Computed values

| Formula | Space group | System | Method | Remark | Result | experiment |
|---|---|---|---|---|---|---|
| GaAlSe3 | Cc, no. 9 | - | RPBE+D3 | - | heat of formation -0.75 eV/atom | - |
| AuCu | P-6m2, no. 187 | - | DFT (r2SCAN) | - | electronic DOS in a window of about ±0.2 eV centered on the Fermi energy 0.285 states/eV per atom; average vF 11.77 10⁵ m/s | - |
| Mg3Sn2SiN6 | P31m, no. 157 | - | hybrid DFT (HSE06) | doubtful: it includes the strain energy of another functional's geometry | energy relative to the composition-weighted average of MgSnN2 and MgSiN2 in their P3m1 forms -35.49 meV per atom | - |
| hexagonal La2O3 | P-3m1 | neutral O vacancy (4-fold site), under +1.5% of biaxial strain in the (0001) plane, 30-atom cell | DFT (PBE) | - | calculated largest spacing between adjacent energy levels near the Fermi level 3.017 eV; calculated energy of the lowest unoccupied state relative to the highest occupied state 0.460 eV | undoped La2O3 (P-3m1): band gap 5.5 eV |
| Co2PdNiGe4 | Pm | - | DFT (r2SCAN) | - | electronic DOS in a window of about ±0.4 eV centered on the Fermi energy 0.360 states/eV per atom | - |
| β-silver selenide | - | Bi substitutional on Se, site fraction 1/8 | SevenNet-l3i5 (machine-learned potential) | - | substitutional energy 0.64 eV | - |
| KNi2S2 | I4/mmm | - | DFT (r2SCAN) | doubtful | magnetic moment per atom 0.46 Bohr magnetons per atom | - |
| Al5PAs4 | R3m | - | HSEsol | - | calculated bandgap 2.03 eV | - |
| LiBiCl6 | R-3 | Na substituting for Li, 1 in 4 | WC | doubtful: it includes the strain energy of another functional's geometry | substitutional energy -0.04 eV | - |
| GeCrTe3 | R-3, no. 148 | - | LDA+U | - | magnetic moment per atom 0.60 Bohr magnetons per atom | net moment 0.6 μB/atom (roughly, at 2 K, by SQUID magnetometry, on a single crystal) |
| K4IrO4 | I4/m, no. 87 | neutral O-site vacancy, 36-atom simulation cell | DFT (PBEsol) | - | mean outward displacement of first-shell atoms from the defect site 0.416 Å; largest atomic shift in the host crystal 0.542 Å | - |
| HfSeS | - | sheet | HSEsol | - | ionisation energy 6.43 eV | - |
| BiVO4 (BVO) | P4/nbm, no. 125 | (100) surface plane, 11.2 Å slab | r²SCAN+rVV10 | - | ionisation energy 7.32 eV | - |
| Si5C3Ge2 | Cm, no. 8 | - | AM05 | doubtful: it includes the strain energy of another functional's geometry | heat of formation 0.19 eV/atom | - |
| PbSiSe3 | R3m, no. 160 | - | rev-vdW-DF2 | doubtful | c 32.62 Å | - |
| beta-tin nitride | P63/m, no. 176 | (0001) surface plane, 8.6 Å slab | DFT (PBEsol) | doubtful: the cell's symmetry or starting geometry may have kept it from a lower structure | ionisation energy 5.79 eV | Sn3N4 (Fd-3m): ionisation energy 5.9 eV (film) |
| molybdenite (molybdenum disulphide) | P63/mmc, no. 194 | Re substitutional on Mo, site fraction 1/8 | PBE+D3(BJ) | doubtful | total spin moment per cell 0.250 Bohr magnetons; largest atomic spin magnetic moment 0.095 Bohr magnetons | - |
| K5Te3 | P-1, no. 2 | P substitutional on Te (10-fold site), site fraction 1/12 | DFT (PBE) | - | unit-cell parameter a 6.587 Å; length of lattice vector b 10.33 Å; c 10.21 Å; average bond length at the dopant site (10 nearest neighbors) 3.781 Å; relative change in mean atomic volume -0.629 % | - |
| Pt2Se3Te | P3m1, no. 156 | free-standing 2D crystal, 1-layer-thick film | DFT-LDA | doubtful | electron affinity (EA) 5.16 eV | - |
| GaBSb2 | P3m1 | (11-20) surface, 7.9 Å film | DFT (PBEsol) | - | ionisation energy 4.60 eV | - |
| Sc3InAl2N6 | Cm, no. 8 | - | BLYP | doubtful: it includes the strain energy of another functional's geometry | heat of formation -1.44 eV/atom | - |
| 2H-WTe2 | P63/mmc | under +2.4% of biaxial strain in the (0001) plane | rev-vdW-DF2 | - | unit-cell parameter a 3.621 Å; c 13.95 Å | - |
| CaMgSi | Pnma | (010) surface, 6.6 Å film | DFT (PBEsol) | - | ionisation energy 3.73 eV | - |
| 3R-tungsten disulfide | - | free-standing 2D crystal, 1-layer-thick film | rev-vdW-DF2 | - | calculated Eg^dir 1.893 eV | bulk WS2 (3R, R3m): smallest direct gap 2.06 eV (77 K, A exciton transition energy, exciton binding not added) |